First-principles data

| compound | space group | case | method | remark | result | expt. |
|---|---|---|---|---|---|---|
| Fe3Co5Pt8 | Amm2 | - | PET-OMat-S (machine-learned potential) | - | ΔEf -0.15 eV atom⁻¹ | - |
| Al5B2As7 | R3m | - | PET-OMAD-S (machine-learned potential) | without LO-TO splitting | highest-frequency Γ mode without LO–TO splitting 618 1/cm | - |
| CsPbF2I | Pmmm | - | RPBE | doubtful | hole effective mass mh* harmonically averaged over directions 1.545 m_e | - |
| Mg3CdNi2Te6 | Pm | - | SevenNet-l3i5 (machine-learned potential) | - | V/N 30.0 Å^3/atom | - |
| Bi2O2Se | I4/mmm | pressure: 1.5 GPa | DFT (PBEsol) | - | hole effective mass mh* harmonically averaged over directions 0.478 m_e | Bi2O2Se (I4/mmm) at ambient pressure: hole mass = 0.3 m_e (single crystal, transverse, ARPES) |
| CoNiSi4 | P4/mmm | - | DFT (LDA) | - | V/N 12.3 Å^3/atom | - |
| Mg2AgCd | Fm-3m | pressure: 8 GPa | DFT (PBEsol) | without LO-TO splitting | highest-frequency Γ mode without LO–TO splitting 268 1/cm | - |
| ordered InP0.6As0.4 | R3m | - | DFT (PBEsol) | - | ΔEf -0.19 eV atom⁻¹ | - |